DFT (PBEsol) run on tetragonal lead titanate (remark: doubtful: it relaxed to a cell whose proportions differ from the given one's by over 8%) finished: volume = 12.7 A^3/atom; vs experiment: volume = 12.66 Å³/atom (90 K, diffraction)
rev-vdW-DF2 run on ordered Ta0.5Nb0.5S2 (No. 187), +2.4% biaxial strain in the (0001) plane, other dimensions held finished: density of states within about 0.2 eV of the Fermi energy = 0.890 states/eV per atom, strain energy = 18.25 meV/atom, mean in-plane stress σ_∥ (positive = tensile) = 5.923 GPa
PBE+D3(BJ) run on MgSnO2 (No. 74), +0.5% uniaxial strain along [010] finished: strain energy = 0.260 meV/atom, uniaxial tensile stress (negative in compression) = 1.039 GPa
DFT (PBE) run on Ta2W2MoN5 (No. 156), +2.4% biaxial strain in the (0001) plane (remark: doubtful: the k-mesh, or the interpolation on it, may be too coarse) finished: density of states within about 0.2 eV of the Fermi energy = 0.418 states/eV per atom
EAM (force field) run on WPt3 (No. 139), -0.75% biaxial strain in the (001) plane finished: volume = 15.9 A^3/atom
r2SCAN meta-GGA run on BaFe2HfO6 (No. 155) (remark: not the ground state) finished: largest atomic spin magnetic moment = 4.124 μB
PET-OMat-S (machine-learned potential) run on CoNi3Ge2Si2 (No. 6) finished: volume = 12.8 A^3/atom
DFT (PBEsol) run on half-Heusler TaFeSb (F-43m), -1% biaxial strain in the (001) plane (remark: without LO-TO splitting) finished: maximum zone-center phonon frequency (no LO-TO splitting) = 285 cm⁻¹
DFT (PBE) run on K6HgTe4 (No. 186) finished: volume = 41.8 A^3/atom
r2SCAN meta-GGA run on ordered Cd0.2Zn0.8S (No. 160), +2.4% biaxial strain in the (0001) plane finished: computed min. direct gap = 2.126 eV; vs experiment: Cd0.2Zn0.8S (alloy, F-43m): band gap = 3.25 eV (film, 190 nm, optical absorption)
DFT (PBEsol) run on Al4AsN3 (No. 215) finished: ΔH_f = -0.85 eV atom⁻¹
DFT (PBEsol) run on RbLiS (No. 194), on the lattice of KLiS finished: Voigt–Reuss–Hill shear modulus = 23.84 GPa, VRH-averaged elastic modulus E = 60.17 GPa, C11 = 76.25 GPa, C12 = 24.51 GPa, C13 = 31.26 GPa
WC run on MnFe2Pd4Ni5 (No. 25) finished: total magnetic moment per atom = 1.17 μB per atom
DFT (PBE) run on AgMgHBr2 (No. 47) finished: computed min. direct gap = 2.370 eV
r2SCAN meta-GGA run on Mn3PtNi2Sb3 (No. 156) finished: total magnetic moment per atom = 1.36 μB per atom
MACE-MPA-0 (machine-learned potential) run on Fe3Ni3Se8 (C2/m) finished: Voigt–Reuss–Hill shear modulus = 29.72 GPa, VRH-averaged elastic modulus E = 77.11 GPa
SevenNet-0 (machine-learned potential) run on Cu2InAlO4 (P2/m) finished: bulk modulus K = 142 GPa
DFT (PBE) run on ordered Ge0.75Si0.25 (No. 160) finished: lowest zone-center optical phonon frequency (negative if imaginary) = 68.06 cm⁻¹
DFT (PBEsol) run on stannane (No. 63) finished: ΔH_f = 0.16 eV atom⁻¹
MACE-MPA-0 (machine-learned potential) run on InB7N7P (No. 44) (remark: doubtful: it includes the strain energy of another functional's geometry) finished: ΔH_f = 0.02 eV atom⁻¹
PET-MAD-S 1.6 (machine-learned potential) run on NbMo3C2N2 (P3m1) finished: lowest zone-center optical phonon frequency (negative if imaginary) = 103.6 cm⁻¹
PET-OMAD-S (machine-learned potential) run on cobalt monoboride (No. 62), -1% uniaxial strain along [100] finished: strain energy = 0.718 meV/atom, uniaxial tensile stress (negative in compression) = -3.109 GPa
r2SCAN meta-GGA run on ordered Ta2.5Nb0.5Sb (No. 115) finished: density of states within about 0.2 eV of the Fermi energy = 0.335 states/eV per atom
MACE-MPA-0 (machine-learned potential) run on Li2PbTa2O7 (I4/mmm) finished: C44 = 76.27 GPa